Sc-Mn-Fe compound ScMnFe₄ (F-43m) by DFT-LDA (remark: doubtful: it includes the strain energy of another functional's geometry) => formation energy from the elements 0.09 eV/atom
chromium tetraboride (CrB₄) (Immm), -1.6% [100] uniaxial strain by DFT-LDA => DOS near E_F (about ±0.2 eV) 0.083 states/eV per atom, ΔE vs. the undeformed cell 2.829 meV atom⁻¹, uniaxial tensile stress (negative in compression) -7.885 GPa
ordered Hg₀.₅Zn₀.₅Te (P-4m2) by PET-OMat-S (machine-learned potential) => average κ_L at room temperature 1.688 W/(m·K), phonon thermal conductivity perpendicular to the c-axis at room temperature 1.931 W/(m·K), c-axis κ_lat at room temperature 1.204 W/(m·K), average lattice thermal conductivity of the isotopically pure crystal at room temperature 1.702 W/(m·K)
15R-SiC (R3m), at 10 GPa by MEAM (force field) => mean atomic volume 9.9 Å³ per atom [expt.: SiC (P3m1) at ambient pressure: volume 10.34 Å³/atom (diffraction)]